Mg2RhPb in Fm-3m
functional: r²SCAN
volume per atom: 18.8 Å³/atom

Mn2La3As2F7 in Amm2
functional: r²SCAN+U
volume per atom: 17.4 Å³/atom

PdLi3 in Pm-3n
functional: r²SCAN
volume per atom: 14.7 Å³/atom
measured: PdLi3 (Fm-3m): volume = 14.80 Å³/atom (diffraction)

AlCo2SrO6 in C2/m
functional: r²SCAN
volume per atom: 11.9 Å³/atom